DFT results

crystal & symmetry & method & remark & result & measured \\
\hline
CdMg$_2$S$_4$Zn & #121 & DFT-r2SCAN & - & phononic thermal conductivity κ$_{ph}$ parallel to the crystallographic a axis at 300 K from the BTE at the r2SCAN level 10.92 W m-1 K-1; b-axis κ$_l$ at T = 300 K obtained by solving the BTE with the r²SCAN functional 10.92 W m-1 K-1; κ$_L$ along c at 300 K (r2SCAN-BTE) 8.12 W m-1 K-1; phonon mean free path at 50% cumulative lattice thermal conductivity at 300 K (BTE, r2SCAN) 134.6 nm; direction-averaged phonon thermal conductivity of the isotopically pure crystal at 300 K from the Boltzmann transport equation with r2SCAN 10.27 W m-1 K-1; τ$_{4ph}$⁻¹/τ$_{tot}$⁻¹ for heat-carrying modes (r2SCAN-BTE, T = 300 K) 10.0 % & - \\
rhombohedral LaN$_3$W & - & DFT-r2SCAN & - & phononic thermal conductivity κ$_{ph}$ parallel to the crystallographic a axis at 300 K from the BTE at the r2SCAN level 7.83 W m-1 K-1; b-axis κ$_l$ at T = 300 K obtained by solving the BTE with the r²SCAN functional 7.83 W m-1 K-1; κ$_L$ along c at 300 K (r2SCAN-BTE) 6.93 W m-1 K-1; phonon mean free path at 50% cumulative lattice thermal conductivity at 300 K (BTE, r2SCAN) 16.0 nm; direction-averaged phonon thermal conductivity of the isotopically pure crystal at 300 K from the Boltzmann transport equation with r2SCAN 7.55 W m-1 K-1; τ$_{4ph}$⁻¹/τ$_{tot}$⁻¹ for heat-carrying modes (r2SCAN-BTE, T = 300 K) 5.6 % & - \\
Au$_2$CaO$_4$ & #88 & DFT-r2SCAN & - & phononic thermal conductivity κ$_{ph}$ parallel to the crystallographic a axis at 300 K from the BTE at the r2SCAN level 10.98 W m-1 K-1; b-axis κ$_l$ at T = 300 K obtained by solving the BTE with the r²SCAN functional 10.98 W m-1 K-1; κ$_L$ along c at 300 K (r2SCAN-BTE) 11.99 W m-1 K-1; phonon mean free path at 50% cumulative lattice thermal conductivity at 300 K (BTE, r2SCAN) 70.4 nm; direction-averaged phonon thermal conductivity of the isotopically pure crystal at 300 K from the Boltzmann transport equation with r2SCAN 11.35 W m-1 K-1; τ$_{4ph}$⁻¹/τ$_{tot}$⁻¹ for heat-carrying modes (r2SCAN-BTE, T = 300 K) 4.0 % & - \\
Ga$_2$O$_4$Sr & #11 & DFT-r2SCAN & - & phononic thermal conductivity κ$_{ph}$ parallel to the crystallographic a axis at 300 K from the BTE at the r2SCAN level 10.86 W m-1 K-1; b-axis κ$_l$ at T = 300 K obtained by solving the BTE with the r²SCAN functional 8.76 W m-1 K-1; κ$_L$ along c at 300 K (r2SCAN-BTE) 6.80 W m-1 K-1; phonon mean free path at 50% cumulative lattice thermal conductivity at 300 K (BTE, r2SCAN) 49.8 nm; direction-averaged phonon thermal conductivity of the isotopically pure crystal at 300 K from the Boltzmann transport equation with r2SCAN 8.81 W m-1 K-1; τ$_{4ph}$⁻¹/τ$_{tot}$⁻¹ for heat-carrying modes (r2SCAN-BTE, T = 300 K) 4.2 % & - \\
Al$_4$GaSb$_5$ & #44 & r2SCAN+rVV10 & - & phononic thermal conductivity κ$_{ph}$ parallel to the crystallographic a axis at 300 K from the BTE at the r2SCAN level 41.83 W m-1 K-1; b-axis κ$_l$ at T = 300 K obtained by solving the BTE with the r²SCAN functional 32.62 W m-1 K-1; κ$_L$ along c at 300 K (r2SCAN-BTE) 36.63 W m-1 K-1; phonon mean free path at 50% cumulative lattice thermal conductivity at 300 K (BTE, r2SCAN) 757.1 nm; direction-averaged phonon thermal conductivity of the isotopically pure crystal at 300 K from the Boltzmann transport equation with r2SCAN 37.75 W m-1 K-1; 4-phonon to total scattering rate ratio τ$_{4ph}$⁻¹/τ$_{tot}$⁻¹ for heat-carrying modes at 300 K (r2SCAN with dispersion correction) 16.5 % & - \\
Cu$_2$S$_2$SiTe$_2$Zn & #42 & DFT-r2SCAN & - & phononic thermal conductivity κ$_{ph}$ parallel to the crystallographic a axis at 300 K from the BTE at the r2SCAN level 5.24 W m-1 K-1; b-axis κ$_l$ at T = 300 K obtained by solving the BTE with the r²SCAN functional 5.58 W m-1 K-1; κ$_L$ along c at 300 K (r2SCAN-BTE) 4.31 W m-1 K-1; phonon mean free path at 50% cumulative lattice thermal conductivity at 300 K (BTE, r2SCAN) 88.8 nm; direction-averaged phonon thermal conductivity of the isotopically pure crystal at 300 K from the Boltzmann transport equation with r2SCAN 5.13 W m-1 K-1; τ$_{4ph}$⁻¹/τ$_{tot}$⁻¹ for heat-carrying modes (r2SCAN-BTE, T = 300 K) 14.8 % & - \\
HfMoSb4 & Cm & DFT-r2SCAN & without scattering by electrons & phononic thermal conductivity κ$_{ph}$ parallel to the crystallographic a axis at 300 K from the BTE at the r2SCAN level 7.52 W m-1 K-1; b-axis κ$_l$ at T = 300 K obtained by solving the BTE with the r²SCAN functional 6.84 W m-1 K-1; κ$_L$ along c at 300 K (r2SCAN-BTE) 7.86 W m-1 K-1; direction-averaged phonon thermal conductivity of the isotopically pure crystal at 300 K from the Boltzmann transport equation with r2SCAN 7.48 W m-1 K-1; largest principal value of the lattice thermal conductivity tensor at 300 K calculated with the r²SCAN functional 7.87 W m-1 K-1 & - \\
CaZrGeO5 & P-1 & DFT-r2SCAN & - & phononic thermal conductivity κ$_{ph}$ parallel to the crystallographic a axis at 300 K from the BTE at the r2SCAN level 2.61 W m-1 K-1; b-axis κ$_l$ at T = 300 K obtained by solving the BTE with the r²SCAN functional 2.95 W m-1 K-1; κ$_L$ along c at 300 K (r2SCAN-BTE) 2.73 W m-1 K-1; phonon mean free path at 50% cumulative lattice thermal conductivity at 300 K (BTE, r2SCAN) 6.3 nm; direction-averaged phonon thermal conductivity of the isotopically pure crystal at 300 K from the Boltzmann transport equation with r2SCAN 2.83 W m-1 K-1; τ$_{4ph}$⁻¹/τ$_{tot}$⁻¹ for heat-carrying modes (r2SCAN-BTE, T = 300 K) 11.3 % & - \\
Cu$_2$SSe$_2$Sn & #36 & DFT-r2SCAN & without scattering by electrons & phononic thermal conductivity κ$_{ph}$ parallel to the crystallographic a axis at 300 K from the BTE at the r2SCAN level 5.21 W m-1 K-1; b-axis κ$_l$ at T = 300 K obtained by solving the BTE with the r²SCAN functional 5.49 W m-1 K-1; κ$_L$ along c at 300 K (r2SCAN-BTE) 5.86 W m-1 K-1; direction-averaged phonon thermal conductivity of the isotopically pure crystal at 300 K from the Boltzmann transport equation with r2SCAN 5.56 W m-1 K-1; LTC in the direction of easiest heat flow at 300 K from the phonon Boltzmann equation at the r2SCAN level 5.86 W m-1 K-1 & - \\
AlCdSbTe & #160 & DFT-r2SCAN & - & phononic thermal conductivity κ$_{ph}$ parallel to the crystallographic a axis at 300 K from the BTE at the r2SCAN level 9.83 W m-1 K-1; b-axis κ$_l$ at T = 300 K obtained by solving the BTE with the r²SCAN functional 9.83 W m-1 K-1; κ$_L$ along c at 300 K (r2SCAN-BTE) 7.09 W m-1 K-1; phonon mean free path at 50% cumulative lattice thermal conductivity at 300 K (BTE, r2SCAN) 63.0 nm; direction-averaged phonon thermal conductivity of the isotopically pure crystal at 300 K from the Boltzmann transport equation with r2SCAN 9.11 W m-1 K-1; τ$_{4ph}$⁻¹/τ$_{tot}$⁻¹ for heat-carrying modes (r2SCAN-BTE, T = 300 K) 19.4 % & - \\
LuO$_3$Sc & #185 & DFT-r2SCAN & - & phononic thermal conductivity κ$_{ph}$ parallel to the crystallographic a axis at 300 K from the BTE at the r2SCAN level 9.50 W m-1 K-1; b-axis κ$_l$ at T = 300 K obtained by solving the BTE with the r²SCAN functional 9.50 W m-1 K-1; κ$_L$ along c at 300 K (r2SCAN-BTE) 8.13 W m-1 K-1; phonon mean free path at 50% cumulative lattice thermal conductivity at 300 K (BTE, r2SCAN) 73.0 nm; direction-averaged phonon thermal conductivity of the isotopically pure crystal at 300 K from the Boltzmann transport equation with r2SCAN 9.09 W m-1 K-1; τ$_{4ph}$⁻¹/τ$_{tot}$⁻¹ for heat-carrying modes (r2SCAN-BTE, T = 300 K) 6.4 % & LuO3Sc (cubic sesquioxide, Ia-3): thermal conductivity 3.9 W/(m K) (single crystal, undoped) \\
AsBePSn & #9 & DFT-r2SCAN & - & phononic thermal conductivity κ$_{ph}$ parallel to the crystallographic a axis at 300 K from the BTE at the r2SCAN level 27.39 W m-1 K-1; b-axis κ$_l$ at T = 300 K obtained by solving the BTE with the r²SCAN functional 28.19 W m-1 K-1; κ$_L$ along c at 300 K (r2SCAN-BTE) 26.74 W m-1 K-1; phonon mean free path at 50% cumulative lattice thermal conductivity at 300 K (BTE, r2SCAN) 462.0 nm; direction-averaged phonon thermal conductivity of the isotopically pure crystal at 300 K from the Boltzmann transport equation with r2SCAN 29.83 W m-1 K-1; τ$_{4ph}$⁻¹/τ$_{tot}$⁻¹ for heat-carrying modes (r2SCAN-BTE, T = 300 K) 5.8 % & - \\
tetragonal MoO$_4$Sr & - & DFT-r2SCAN & - & phononic thermal conductivity κ$_{ph}$ parallel to the crystallographic a axis at 300 K from the BTE at the r2SCAN level 3.88 W m-1 K-1; b-axis κ$_l$ at T = 300 K obtained by solving the BTE with the r²SCAN functional 3.88 W m-1 K-1; κ$_L$ along c at 300 K (r2SCAN-BTE) 3.31 W m-1 K-1; phonon mean free path at 50% cumulative lattice thermal conductivity at 300 K (BTE, r2SCAN) 16.6 nm; direction-averaged phonon thermal conductivity of the isotopically pure crystal at 300 K from the Boltzmann transport equation with r2SCAN 3.74 W m-1 K-1; τ$_{4ph}$⁻¹/τ$_{tot}$⁻¹ for heat-carrying modes (r2SCAN-BTE, T = 300 K) 7.8 % & thermal conductivity 4.04 W/(m K) (in the basal plane, 295 K, quoted from Flournoy and Brixner 1965), thermal conductivity 0.041 W/(cm K) (scheelite, single crystal, along c) \\
kyanite-type Al2GeO5 & P-1 & DFT-r2SCAN & - & phononic thermal conductivity κ$_{ph}$ parallel to the crystallographic a axis at 300 K from the BTE at the r2SCAN level 22.67 W m-1 K-1; b-axis κ$_l$ at T = 300 K obtained by solving the BTE with the r²SCAN functional 19.52 W m-1 K-1; κ$_L$ along c at 300 K (r2SCAN-BTE) 22.23 W m-1 K-1; phonon mean free path at 50% cumulative lattice thermal conductivity at 300 K (BTE, r2SCAN) 123.8 nm; direction-averaged phonon thermal conductivity of the isotopically pure crystal at 300 K from the Boltzmann transport equation with r2SCAN 21.78 W m-1 K-1; τ$_{4ph}$⁻¹/τ$_{tot}$⁻¹ for heat-carrying modes (r2SCAN-BTE, T = 300 K) 1.7 % & - \\
BeCdGe2P4 & I-4 & DFT-r2SCAN & - & phononic thermal conductivity κ$_{ph}$ parallel to the crystallographic a axis at 300 K from the BTE at the r2SCAN level 21.45 W m-1 K-1; b-axis κ$_l$ at T = 300 K obtained by solving the BTE with the r²SCAN functional 21.45 W m-1 K-1; κ$_L$ along c at 300 K (r2SCAN-BTE) 17.59 W m-1 K-1; phonon mean free path at 50% cumulative lattice thermal conductivity at 300 K (BTE, r2SCAN) 398.9 nm; direction-averaged phonon thermal conductivity of the isotopically pure crystal at 300 K from the Boltzmann transport equation with r2SCAN 21.83 W m-1 K-1; τ$_{4ph}$⁻¹/τ$_{tot}$⁻¹ for heat-carrying modes (r2SCAN-BTE, T = 300 K) 6.4 % & - \\
GaTe$_2$Y$_3$ & #71 & DFT-r2SCAN & without scattering by electrons; metallic, and in good metals electrons carry most of the heat; the lattice part leaves out scattering by electrons, so may be too high & phononic thermal conductivity κ$_{ph}$ parallel to the crystallographic a axis at 300 K from the BTE at the r2SCAN level 12.91 W m-1 K-1; b-axis κ$_l$ at T = 300 K obtained by solving the BTE with the r²SCAN functional 15.42 W m-1 K-1; κ$_L$ along c at 300 K (r2SCAN-BTE) 11.89 W m-1 K-1; direction-averaged phonon thermal conductivity of the isotopically pure crystal at 300 K from the Boltzmann transport equation with r2SCAN 13.76 W m-1 K-1; LTC in the direction of easiest heat flow at 300 K from the phonon Boltzmann equation at the r2SCAN level 15.42 W m-1 K-1 & - \\
InLiMg$_2$Te$_4$ & #121 & r2SCAN+rVV10 & - & phononic thermal conductivity κ$_{ph}$ parallel to the crystallographic a axis at 300 K from the BTE at the r2SCAN level 5.49 W m-1 K-1; b-axis κ$_l$ at T = 300 K obtained by solving the BTE with the r²SCAN functional 5.49 W m-1 K-1; κ$_L$ along c at 300 K (r2SCAN-BTE) 6.67 W m-1 K-1; phonon mean free path at 50% cumulative lattice thermal conductivity at 300 K (BTE, r2SCAN) 155.8 nm; direction-averaged phonon thermal conductivity of the isotopically pure crystal at 300 K from the Boltzmann transport equation with r2SCAN 6.00 W m-1 K-1; τ$_{4ph}$⁻¹/τ$_{tot}$⁻¹ for heat-carrying modes (r2SCAN-BTE, T = 300 K) 20.1 % & - \\
Mg$_3$SSe$_2$ & #9 & DFT-r2SCAN & - & phononic thermal conductivity κ$_{ph}$ parallel to the crystallographic a axis at 300 K from the BTE at the r2SCAN level 13.73 W m-1 K-1; b-axis κ$_l$ at T = 300 K obtained by solving the BTE with the r²SCAN functional 11.61 W m-1 K-1; κ$_L$ along c at 300 K (r2SCAN-BTE) 13.63 W m-1 K-1; phonon mean free path at 50% cumulative lattice thermal conductivity at 300 K (BTE, r2SCAN) 136.9 nm; direction-averaged phonon thermal conductivity of the isotopically pure crystal at 300 K from the Boltzmann transport equation with r2SCAN 13.47 W m-1 K-1; τ$_{4ph}$⁻¹/τ$_{tot}$⁻¹ for heat-carrying modes (r2SCAN-BTE, T = 300 K) 9.7 % & - \\
TlSe-type InS$_2$Tl & #140 & r2SCAN+rVV10 & - & phononic thermal conductivity κ$_{ph}$ parallel to the crystallographic a axis at 300 K from the BTE at the r2SCAN level 0.41 W m-1 K-1; b-axis κ$_l$ at T = 300 K obtained by solving the BTE with the r²SCAN functional 0.41 W m-1 K-1; κ$_L$ along c at 300 K (r2SCAN-BTE) 2.07 W m-1 K-1; phonon mean free path at 50% cumulative lattice thermal conductivity at 300 K (BTE, r2SCAN) 5.0 nm; direction-averaged phonon thermal conductivity of the isotopically pure crystal at 300 K from the Boltzmann transport equation with r2SCAN 0.96 W m-1 K-1; τ$_{4ph}$⁻¹/τ$_{tot}$⁻¹ for heat-carrying modes (r2SCAN-BTE, T = 300 K) 36.6 % & - \\
vysotskite (PdS) & - & DFT-r2SCAN & - & phononic thermal conductivity κ$_{ph}$ parallel to the crystallographic a axis at 300 K from the BTE at the r2SCAN level 23.61 W m-1 K-1; b-axis κ$_l$ at T = 300 K obtained by solving the BTE with the r²SCAN functional 23.61 W m-1 K-1; κ$_L$ along c at 300 K (r2SCAN-BTE) 18.15 W m-1 K-1; phonon mean free path at 50% cumulative lattice thermal conductivity at 300 K (BTE, r2SCAN) 151.0 nm; direction-averaged phonon thermal conductivity of the isotopically pure crystal at 300 K from the Boltzmann transport equation with r2SCAN 23.87 W m-1 K-1; τ$_{4ph}$⁻¹/τ$_{tot}$⁻¹ for heat-carrying modes (r2SCAN-BTE, T = 300 K) 13.6 % & - \\
GaLa$_3$Te$_2$ & #70 & DFT-r2SCAN & without scattering by electrons; metallic, and in good metals electrons carry most of the heat; the lattice part leaves out scattering by electrons, so may be too high & phononic thermal conductivity κ$_{ph}$ parallel to the crystallographic a axis at 300 K from the BTE at the r2SCAN level 8.78 W m-1 K-1; b-axis κ$_l$ at T = 300 K obtained by solving the BTE with the r²SCAN functional 9.20 W m-1 K-1; κ$_L$ along c at 300 K (r2SCAN-BTE) 7.47 W m-1 K-1; direction-averaged phonon thermal conductivity of the isotopically pure crystal at 300 K from the Boltzmann transport equation with r2SCAN 8.61 W m-1 K-1; LTC in the direction of easiest heat flow at 300 K from the phonon Boltzmann equation at the r2SCAN level 9.20 W m-1 K-1 & - \\
AsGe$_2$P$_3$Zn$_2$ & #5 & DFT-r2SCAN & - & phononic thermal conductivity κ$_{ph}$ parallel to the crystallographic a axis at 300 K from the BTE at the r2SCAN level 27.23 W m-1 K-1; b-axis κ$_l$ at T = 300 K obtained by solving the BTE with the r²SCAN functional 26.57 W m-1 K-1; κ$_L$ along c at 300 K (r2SCAN-BTE) 28.75 W m-1 K-1; phonon mean free path at 50% cumulative lattice thermal conductivity at 300 K (BTE, r2SCAN) 357.1 nm; direction-averaged phonon thermal conductivity of the isotopically pure crystal at 300 K from the Boltzmann transport equation with r2SCAN 29.41 W m-1 K-1; τ$_{4ph}$⁻¹/τ$_{tot}$⁻¹ for heat-carrying modes (r2SCAN-BTE, T = 300 K) 7.2 % & - \\
MgCr2S4 & Fd-3m & DFT-r2SCAN & without scattering by spins & phononic thermal conductivity κ$_{ph}$ parallel to the crystallographic a axis at 300 K from the BTE at the r2SCAN level 20.89 W m-1 K-1; b-axis κ$_l$ at T = 300 K obtained by solving the BTE with the r²SCAN functional 20.89 W m-1 K-1; κ$_L$ along c at 300 K (r2SCAN-BTE) 20.89 W m-1 K-1; direction-averaged phonon thermal conductivity of the isotopically pure crystal at 300 K from the Boltzmann transport equation with r2SCAN 21.30 W m-1 K-1; LTC in the direction of easiest heat flow at 300 K from the phonon Boltzmann equation at the r2SCAN level 20.89 W m-1 K-1 & - \\
GeS$_2$ & #43 & DFT-r2SCAN & - & phononic thermal conductivity κ$_{ph}$ parallel to the crystallographic a axis at 300 K from the BTE at the r2SCAN level 1.24 W m-1 K-1; b-axis κ$_l$ at T = 300 K obtained by solving the BTE with the r²SCAN functional 0.96 W m-1 K-1; κ$_L$ along c at 300 K (r2SCAN-BTE) 0.53 W m-1 K-1; phonon mean free path at 50% cumulative lattice thermal conductivity at 300 K (BTE, r2SCAN) 8.7 nm; direction-averaged phonon thermal conductivity of the isotopically pure crystal at 300 K from the Boltzmann transport equation with r2SCAN 0.93 W m-1 K-1; τ$_{4ph}$⁻¹/τ$_{tot}$⁻¹ for heat-carrying modes (r2SCAN-BTE, T = 300 K) 39.0 % & - \\